Computed values

* orthorhombic Ni₂YZn [Pmma]: HSE06 (remark: doubtful: it includes the strain energy of another functional's geometry) formation energy -0.4 eV per atom
* orthorhombic GeHKO₂ [Cmcm]: vdW-DF-cx lowest optical phonon at the zone centre (negative if imaginary) -103.1 cm⁻¹
* rhombohedral CrNi₂O₆Ta [R3]: AM05 largest spin moment on one atom 2.651 μB
* triclinic C₂₀H₂₀F₆O₄PS₁₂ [P1̄], pressure: 6 GPa: r2SCAN+rVV10 density of states within about 0.4 eV of the Fermi level 0.053 states/eV per atom
* orthorhombic Cu₂GeTe₄Zn [Ama2]: HSE12s density of states within about 0.4 eV of the Fermi level 0.238 states/eV per atom
* orthorhombic AlIn₇Sb₈ [Amm2]: HSE12 calculated smallest direct gap 0.732 eV
* RbAu3S2 [C2/m]: HSE06 calculated band gap 2.3 eV
* rhombohedral BaIrLa₂ [R3̄m]: PBEsol volume 38 Å³ per atom
* monoclinic GaNbO₄ [C2/m], (001) biaxial strain, ε = +4.5%: PBEsol volume 13 Å³ per atom [experiment: unstrained GaNbO4 (C2): volume = 12.59 Å³/atom (diffraction)]
* tetragonal BiScTa [I4/mmm]: PET-OMAD-S (machine-learned potential) volume 22 Å³ per atom
* tetragonal AlCrF₆ [P4/mmm], all spins aligned parallel: WC net magnetic moment 0.4 μB per atom
* monoclinic C₆H₆FNO [P2₁]: HSE06+D3(BJ) calculated band gap 5.0 eV
* monoclinic S₃Se₃Sn₄Zn₂ [C2/m], pressure: 3 GPa: SOGGA calculated band gap 0.0 eV
* orthorhombic Cs₂Li₂O₄Rh [Immm], (001) biaxial strain, ε = +1%: PBEsol+DMFT calculated band gap 0.6 eV
* orthorhombic K₄Mg₂SiSn [Amm2]: PET-OMat-S (machine-learned potential) shear modulus (Hill average) 8.06 GPa, Young's modulus (Hill average) 20.27 GPa, Poisson's ratio (Hill average) 0.257, longitudinal speed of sound in a polycrystal 3.548 km/s, transverse speed of sound in a polycrystal 2.028 km/s, elastic Debye temperature 200.9 K
* Pb3SeTe2 [I4/mmm]: evGW@r2SCAN calculated smallest direct gap 0.794 eV, median energy of the optical transitions 2.490 eV
* Hf2Ta6SiGe3 [C2]: PBEsol reflectance at 589 nm 52.25 %, refractive index at 589 nm 3.789, refractive index at 193 nm 2.689, extinction coefficient at 193 nm 2.530
* A15 Nb: mTASK density of states within about 0.2 eV of the Fermi level 1.219 states/eV per atom
* hexagonal MoS₆V₂ [P6̄m2]: sX-LDA net magnetic moment 0.2 μB per atom
* monoclinic AlAs₂B₃N₂ [Pm]: TASK calculated band gap 0.5 eV
* rhombohedral Al₃As₇Ga₂In₂ [R3m]: PET-MAD-S 1.6 (machine-learned potential) formation energy -0.5 eV per atom
* cubic CCd₂Ti₆ [Fm3̄m]: r2SCAN density 5.897 g/cm³, mean distance to the nearest neighbour 2.305 Å, lattice constant a 8.389 Å, mean distance from the Cd site to its 12 nearest neighbours 2.966 Å
* tetragonal SSb₂Sr₄ [I4/mmm]: r2SCAN+SOC volume 37 Å³ per atom
* hexagonal CNaO₅Pu [P6₃/mmc]: PBEsol volume 13 Å³ per atom
* AgCu2PbSe4 [I-42m]: SCAN+rVV10 (remark: doubtful: it includes the strain energy of another functional's geometry) formation energy -0.2 eV per atom
* BaBi2O4 [R-3m]: r2SCAN+D4 volume 20 Å³ per atom
* triclinic LaO₆RuSr₂ [P1̄]: vdW-DF-cx largest spin moment on one atom 1.892 μB
* triclinic Ga₂MgSSe₃ [P1], ε_[001] = +1%, uniaxial: PBEsol+D3 energy relative to the unstrained cell 0.404 meV/atom, uniaxial stress, positive in tension 0.556 GPa
* OF2 [P42/mnm]: HSE06+BSE binding energy of the lowest direct exciton 2.365 eV, energy of the lowest bright exciton 2.536 eV
* MnNiSi [P63/mmc]: SOGGA11 density of states within about 0.2 eV of the Fermi level 0.643 states/eV per atom, spin polarisation near the Fermi level -5.36 %, largest spin moment on one atom 2.456 μB
* Rh2CoGe [I4/mmm]: HSE06 calculated band gap 0.0 eV
* tetragonal NpSi₃ [P4/mmm]: LDA bulk modulus 129 GPa